Computed values

Compound & Space group & System & measured & Theory & Theoretical smallest direct gap [eV] \\
\hline
silicon carbide (SiC) & #44 & +1.5% biaxial strain in the (001) plane & unstrained SiC (3C, F-43m): smallest direct gap 6.0 eV (298 K) & hybrid DFT (HSE06) & 2.479 \\
boron phosphide (BP) & #136 & - & BP (F-43m): smallest direct gap 4.25 eV (film, photo- and electroreflectance) & hybrid DFT (HSE06) & 2.049 \\